DFT results

PbSn<sub>5</sub>C<sub>2</sub>Ge<sub>4</sub> in C2 / PBEsol+D3 / mean density of states in a window of roughly ±0.4 eV centred on E<sub>F</sub> 0.199 states/eV per atom
Pb<sub>4</sub>Pt in Ccce / PET-OMAD-S (machine-learned potential) (remark: without LO-TO splitting) / top zone-centre optical mode 111 cm-1
Ge<sub>3</sub>C in P6<sub>3</sub>mc / r2SCAN+rVV10 / calculated bandgap 0.00 eV
ZrO2 in Pca21, (100) surface, 13.3 Å film / rigid-ion Morse (force field) (remark: doubtful: the cell isn't fully relaxed) / surface energy σ 2.02 J/m² [experiment: ZrO2 (phase not stated): mean surface energy 0.6 J/m²]
FeSi-type RuSi in P213, (001) surface, 4.7 Å film / SCAN (remark: doubtful: it includes the strain energy of another functional's geometry) / surface energy σ 2.23 J/m²
GaRbF<sub>4</sub>, (100) thin film, ca. 7 Å thick, in the ordered crystal's own setting, outermost F sites occupied by Cl / HSE06@PBE / calculated direct gap E<sub>g</sub>,dir 6.876 eV
β-quartz BeF<sub>2</sub> / PBE+D3(BJ) (remark: doubtful) / hole effective mass (harmonic mean over directions) 5.008 m_e
anti-Ruddlesden–Popper Ca<sub>4</sub>As<sub>2</sub>O(100) surface in I4/mmm, film thickness 4.5 Å / HSE06 / calculated bandgap 1.46 eV
thortveitite-type In<sub>2</sub>Si<sub>2</sub>O<sub>7</sub>(110) surface, film thickness 10.3 Å / PBE+D3(BJ) / surface energy σ 1.04 J/m²
FeB-type YNi in Pnma, La substituting for Y, 1 in 16 / PBEsol / mean density of states in a window of roughly ±0.4 eV centred on E<sub>F</sub> 0.742 states/eV per atom
Ge<sub>7</sub>Si<sub>3</sub> in Cm, neutral vacant germanium site (site 6 of 7), 30-atom simulation cell / GFN1-xTB (tight binding) / calculated energy of the lowest unoccupied state relative to the highest occupied state 0.000 eV
anhydrite (CaSO4) in Cmcm, (001) surface, 3.5 Å film / r2SCAN+D3(BJ) / valence band maximum below the vacuum level 7.16 eV
2H-WS2 in P63/mmc, sheet, 3 layers / HSE06@PBE / calculated direct gap E<sub>g</sub>,dir 2.358 eV [experiment: WS2 (P63/mmc): smallest direct gap 1.97 eV (roughly, as the A exciton's energy, at an unstated temperature, by spectroscopic ellipsometry, on exfoliated multilayer flakes)]
YAlGe in Cmcm, (100) surface, 4.1 Å film / LDA (remark: doubtful: it includes the strain energy of another functional's geometry) / surface energy σ 1.37 J/m²
W<sub>2</sub>GeSi<sub>3</sub> in Cmmm, neutral vacant silicon site (next to 2 Ge, 3 Si and 5 W), supercell size: 24 atoms, reference: pure elements / PET-MAD-S 1.6 (machine-learned potential) / defect formation energy 1.55 eV
GeTiO<sub>4</sub> in Cmmm / PBE / atomic volume 10.3 Å^3/atom
In<sub>2</sub>AsSb in P3m1 / PBE / formation energy from the elements -0.15 eV per atom
Na2PdC2 in P-3m1, neutral C vacancy, 30-atom cell / r2SCAN / mean outward relaxation of the nearest neighbours around the defect -0.769 angstrom / max. displacement of host atoms 0.840 angstrom
B<sub>6</sub>P<sub>4</sub>SbAs in C222 / GLLB-SC / calculated bandgap 1.16 eV
SnGeCSi<sub>9</sub> in Cm, silicon-site cobalt (site 6 of 9), 5.56% Co doping / GFN1-xTB (tight binding) / mean density of states in a window of roughly ±0.4 eV centred on E<sub>F</sub> 0.436 states/eV per atom
MoSTe in P-3m1, isolated sheet, 1L / LDA (remark: doubtful) / electron affinity χ 3.53 eV
Bi<sub>2</sub>Sn<sub>6</sub>AuPd(001) surface in P2, film thickness 17.6 Å / LDA (remark: doubtful) / mean density of states in a window of roughly ±0.2 eV centred on E<sub>F</sub> 0.440 states/eV per atom
Al<sub>5</sub>GaN<sub>3</sub>As<sub>3</sub> in P3m1, arsenic-site selenium (next to 4 Al), substituted fraction x = 1/12 / r2SCAN / a 3.573 angstrom / cell length c 17.38 angstrom / average nearest-neighbor distance at the 4-coordinate dopant site 2.473 angstrom / lattice volume change on a per-atom basis 0.438 %
wurtzite ZnS(11-20) surface, film thickness 3.8 Å / PBE+D3 / valence band maximum below the vacuum level 6.29 eV [experiment: ZnS (phase not stated): ionisation energy 7.5 eV]
TaS2, neutral Ta vacancy in a sheet, 36-atom cell / WC (remark: doubtful) / mean density of states in a window of roughly ±0.4 eV centred on E<sub>F</sub> 0.597 states/eV per atom
BNbO4 in I41/amd, W substituting for Nb, 1 in 6 / LDA / net spin magnetisation per cell 0.999 μ_B
Cs2SnCl6 in I4/mmm / PBEsol (remark: doubtful) / hole effective mass (harmonic mean over directions) 1.656 m_e
Mg2CdZnO4 in P3m1 / PBEsol / atomic volume 12.9 Å^3/atom
HfMoP2 in Imm2, (010) surface, 6.8 Å film / PBE / work function 4.59 eV
NiSi(001) surface in Pmmn, film thickness 4.7 Å / r2SCAN (remark: doubtful) / mean density of states in a window of roughly ±0.2 eV centred on E<sub>F</sub> 0.336 states/eV per atom
ZrHfSi<sub>2</sub>(010) surface in P2<sub>1</sub>/m, film thickness 7.6 Å / PBE / work function 3.56 eV
GeSb2Se4, neutral Se vacancy (site 3 of 4) in a sheet, 28-atom cell, from the pure elements / SevenNet-0 (machine-learned potential) (remark: doubtful: it includes the strain energy of another functional's geometry) / defect formation energy 0.93 eV